HSE06 gives Nb2AgC in No. 194 a formation energy of -0.33 eV per atom. r²SCAN predicts that CdMg2S2Se in No. 160 has a formation energy of -1.33 eV per atom. r²SCAN predicts that Rb2ZnH4 in No. 139 has a formation energy of -0.17 eV per atom. BEEF-vdW gives Y2ZrAs3 in No. 139 a formation energy of -1.35 eV per atom. optB88-vdW gives B27 titanium monosilicide (remark: doubtful: it includes the strain energy of another functional's geometry) a formation energy of -0.69 eV per atom. When it is measured, the formation enthalpy is -143 kJ/mol (mass spectrometry). r²SCAN predicts that SrNiH6 in R-3m has a formation energy of -0.33 eV per atom. rVV10 gives BaBi2Te4 in No. 166 a formation energy of -0.63 eV per atom. WC gives MnPt3Ga2 in No. 164 (remark: not the ground state; doubtful: it includes the strain energy of another functional's geometry) a formation energy of -0.51 eV per atom. LDA gives MgCa2S3 in Immm a formation energy of -2.06 eV per atom. r²SCAN gives YbPdAu4 in No. 216 (remark: doubtful: two programs disagree under PBEsol) a formation energy of -0.47 eV per atom. LDA predicts that ZrRuTe in F-43m has a formation energy of -0.74 eV per atom. PBEsol predicts that NaCaP in No. 129 has a formation energy of -0.79 eV per atom. HSE06 predicts that CaIrP in P-6m2 (remark: doubtful: it includes the strain energy of another functional's geometry) has a formation energy of -0.96 eV per atom. HSE06 predicts that In4AlP4Sb in No. 44 (remark: doubtful: it includes the strain energy of another functional's geometry) has a formation energy of -0.34 eV per atom. OFR2 gives Al3SbTe2 in Immm (remark: doubtful: it includes the strain energy of another functional's geometry) a formation energy of -0.20 eV per atom. PBEsol gives KNaSe6At2 in No. 146 a formation energy of -0.25 eV per atom. AM05 gives Mg6HfO8 in Fm-3m a formation energy of -2.82 eV per atom. r²SCAN gives Ti3Zn2Ga in No. 123 a formation energy of -0.33 eV per atom. MACE-MPA-0 (machine-learned potential) gives TaNbTi in No. 74 a formation energy of 0.18 eV per atom. LDA+SOC predicts that FrCdCl3 in No. 221 has a formation energy of -1.65 eV per atom. RPA@r²SCAN gives WIr in No. 123 a formation energy of -0.29 eV per atom. r²SCAN+SOC gives In3AlP3As in No. 38 a formation energy of -0.45 eV per atom. rVV10 predicts that SnGe2Se6 in No. 12 has a formation energy of -0.13 eV per atom. HSE06 predicts that CaZrRhAl in No. 216 has a formation energy of -0.47 eV per atom. SG4 gives In2SnSTe2 in No. 156 a formation energy of -0.29 eV per atom. vdW-DF3-opt1 gives Zr4Rh4BiSb3 in P-43m a formation energy of -0.93 eV per atom. HSE06 gives HfMoSi4C6 in No. 25 a formation energy of -0.03 eV per atom. rVV10 gives CrFe2I6 in No. 12 a formation energy of -0.49 eV per atom. optB86b-vdW gives TaW2MoSi8 in No. 65 a formation energy of -0.37 eV per atom. r²SCAN predicts that Mg2SiO4 in P-3m1 has a formation energy of -3.01 eV per atom. As measured, Mg2SiO4 (olivine, Pnma) has a formation enthalpy of -2175.7 kJ/mol (298.15 K). r²SCAN gives Cr4Pd in No. 69 a formation energy of 0.36 eV per atom. LAK gives SnSi2Ge3 in No. 156 a formation energy of 0.13 eV per atom.